HfSi5N8 (space group R-3m, No. 166)
functional: PBEsol
volume per atom: 9.2 Å³/atom

VMnAlC (space group P3m1, No. 156), P3m1 order with 33% unlike pairs
functional: r2SCAN
net spin moment: 0.70 μ_B/atom

β-SnSe, +1.6% uniaxial strain along [001]
functional: rev-vdW-DF2
volume per atom: 27.0 Å³/atom
measured: unstrained SnSe (Fm-3m): volume = 27.27 Å³/atom (diffraction)

ZrTaCN (space group P3m1, No. 156), -0.5% biaxial strain in the (0001) plane
functional: PBEsol
theoretical VBM–CBM gap: 0.00 eV

Ga2ScAlO6 (space group R-3, No. 148)
functional: WC
CBM effective mass: 0.39 m0

wurtzite AlAs (space group P63mc, No. 186)
functional: PET-OMAD-S (machine-learned potential)
C44: 29.52 GPa

NbTiSi4 (space group F222, No. 22), at 2.5 GPa
functional: PBE
unit cell dimension a: 4.799 angstrom
lattice parameter b: 8.290 angstrom
unit-cell parameter c: 8.588 angstrom
D_calc: 4.920 g/cm3
average nearest-neighbor distance: 2.539 angstrom

MgNiCr4O8 (space group F-43m), +2.4% biaxial strain in the (111) plane
functional: PET-OMat-S (machine-learned potential)
volume per atom: 11.2 Å³/atom

Pb2SiN2Cl2 (space group C2/m, No. 12), at 2 GPa
functional: HSE06@PBE
theoretical VBM–CBM gap: 3.37 eV

rutile-type ZrO2, +1.2% biaxial strain in the (100) plane
functional: PBE
unit-cell parameter c: 3.305 angstrom
D_calc: 5.167 g/cm3
average nearest-neighbor distance: 2.121 angstrom
shortest bond length from O to its first coordination sphere: 2.121 angstrom
distance from O to its farthest first-shell neighbor: 2.128 angstrom
out-of-plane strain ε⊥ for the (100) orientation: -1.507 %
measured: unstrained ZrO2 (phase not stated): density = 6.1 g/cm³ (ceramic, hot isostatically pressed)

Mo4S7Se (space group Pm), +1.5% uniaxial strain along [010]
functional: GLLB-SC
theoretical min. direct gap: 1.728 eV

MgCd2GeO4 (space group P3m1)
functional: LDA
remark: doubtful: it includes the strain energy of another functional's geometry
enthalpy of formation: -1.59 eV/atom

HgZn4Se4Te (space group Imm2), -1.2% biaxial strain in the (001) plane
functional: PBE
CBM effective mass: 0.05 m0

Hf3Ge2 (space group P4/mbm, No. 127), +2.4% uniaxial strain along [110]
functional: r2SCAN
unit cell dimension a: 7.184 angstrom
unit-cell parameter c: 3.671 angstrom
D_calc: 11.94 g/cm3
average nearest-neighbor distance: 2.717 angstrom
shortest bond length from Hf to its first coordination sphere: 2.716 angstrom
distance from Hf to its farthest first-shell neighbor: 2.855 angstrom
measured: unstrained Hf3Ge2 (U3Si2 type, P4/mbm): a = 7.06, c = 3.72 Å

Li3VF7 (space group R3m, No. 160)
functional: r2SCAN
net spin moment: 0.09 μ_B/atom

LiZnP (space group F-43m), on the lattice of LiZnAs
functional: vdW-DF-C09
remark: without LO-TO splitting
highest Γ-point phonon frequency: 354 1/cm
measured: unstrained LiZnP (F-43m): highest zone-centre phonon = 363 cm⁻¹ (Raman scattering)

WMoCuAl5 (space group P4/mmm), -0.8% biaxial strain in the (001) plane
functional: revTPSS
remark: doubtful
electronic density of states near the Fermi level (within about 0.2 eV): 0.122 states/eV per atom

MoCr2CoB3 (space group Cmcm, No. 63)
functional: PBE
enthalpy of formation: -0.43 eV/atom

Ti2TaNi2Al11 (space group P4mm, No. 99)
functional: PBE
enthalpy of formation: -0.35 eV/atom

NbWTe4, 2D slab
functional: r2SCAN+SOC
electronic density of states near the Fermi level (within about 0.2 eV): 0.586 states/eV per atom
average in-plane Young's modulus of the sheet: 70.69 N/m

La5LuO9 (space group P3m1, No. 156)
functional: MACE-MPA-0+D3(BJ) (machine-learned potential)
enthalpy of formation: -3.68 eV/atom

ScBN2 (space group Aem2, No. 39)
functional: rev-vdW-DF2
theoretical VBM–CBM gap: 0.00 eV

Na2Cu2TeO6 (space group C2/m, No. 12)
functional: HSE06
net spin moment: 0.00 μ_B/atom

ordered Ge0.25Si0.75 (space group Cm, No. 8), -0.75% uniaxial strain along [100]
functional: LDA
hole conductivity effective mass (directional harmonic mean): 0.202 m0

BaAg2Pb (space group R-3m, No. 166)
functional: PET-OMat-S (machine-learned potential)
frequency of the lowest Γ-point optical mode (negative values denote imaginary frequencies): 50.54 1/cm

GeSiN2O (space group P21), +2.25% biaxial strain in the (100) plane
functional: PBEsol
remark: doubtful
hole conductivity effective mass (directional harmonic mean): 5.958 m0

KSrNbPO6 (space group F-43m, No. 216)
functional: r2SCAN
electronic density of states near the Fermi level (within about 0.2 eV): 0.413 states/eV per atom

Pd3As (space group I-4, No. 82), +1% biaxial strain in the (001) plane
functional: r2SCAN
unit cell dimension a: 10.17 angstrom
unit-cell parameter c: 4.775 angstrom
D_calc: 10.59 g/cm3
average nearest-neighbor distance: 2.498 angstrom
shortest bond length from As to its first coordination sphere: 2.481 angstrom
distance from As to its farthest first-shell neighbor: 2.727 angstrom
measured: unstrained Pd3As (I-4): a = 9.974, c = 4.822 Å (X-ray diffraction); unstrained Pd3As (Fe3P type, I-4): density = 10.91 g/cm³ (X-ray density)

ordered SnS1.75Se0.25 (space group Cm, No. 8), -2% uniaxial strain along [001]
functional: LDA
volume per atom: 21.7 Å³/atom

PbBrI, 2D slab
functional: PBE
remark: without LO-TO splitting
highest Γ-point phonon frequency: 124 1/cm

MoNbTi2O8 (space group C2/m, No. 12), -3% biaxial strain in the (010) plane
functional: SevenNet-0 (machine-learned potential)
volume per atom: 11.2 Å³/atom

GeHfO4 (space group Cmmm, No. 65)
functional: MACE-MPA-0+D3(BJ) (machine-learned potential)
volume per atom: 11.0 Å³/atom
measured: GeHfO4 (I41/a): volume = 10.34 Å³/atom (diffraction)